| Formula | Symmetry | System | Theory | Cell volume per atom [Å3/atom] | observed |
|---|---|---|---|---|---|
| face-centered cubic Sr | - | - | PET-OMAD-S (machine-learned potential) | 52.0 | volume = 56.32 Å³/atom (diffraction) |
| AlB2-type TiB2 | P6/mmm, No. 191 | - | DFT-PBEsol | 8.4 | volume = 8.55 Å³/atom (diffraction) |
| Ta3Mo | Fm-3m, No. 225 | - | DFT-PBE | 17.6 | - |
| Sc4CuAu3 | Im-3m, No. 229 | - | DFT-r2SCAN | 18.9 | - |
| BaTe3 | P-421m | - | DFT-PBEsol | 33.0 | - |
| ZnAl2O4 spinel | - | +1.6% uniaxial deformation along [001] | rigid-ion Morse (force field) | 9.4 | unstrained ZnAl2O4 (Fd-3m): volume = 9.44 Å³/atom (diffraction) |
| NbWC2 | P-6m2, No. 187 | - | DFT-PBEsol | 10.8 | - |
| ordered Ta0.5Nb0.5Mo | Fm-3m, No. 225 | - | DFT-PBEsol | 16.3 | - |
| TaSiC2 | R3m, No. 160 | - | DFT-r2SCAN | 12.3 | - |
| LiI | Fm-3m, No. 225 | -2% uniaxial deformation along [001] | MACE-MPA-0 (machine-learned potential) | 27.5 | unstrained LiI (Fm-3m): volume = 27.00 Å³/atom (diffraction) |
| GaP | - | biaxial ε_∥ = -2.4%, (001) plane | GFN1-xTB (tight binding) | 22.0 | unstrained GaP (F-43m): volume = 20.24 Å³/atom (diffraction) |
| Li8Te3O | Pm-3m, No. 221 | - | DFT-PBE | 18.9 | - |
| antifluorite Li2Se | Fm-3m | -1.6% uniaxial strain along [001] | DFT-PBEsol | 17.4 | unstrained Li2Se (Fm-3m): volume = 18.05 Å³/atom (diffraction) |
| InSbNAs | P3m1, No. 156 | - | DFT-PBEsol | 22.3 | - |
| ordered Ta0.5Nb0.5C | P-4m2, No. 115 | - | DFT-PBEsol | 13.8 | - |
| ordered Al0.25Ga0.75P | P-43m, No. 215 | - | DFT (LDA) | 20.1 | - |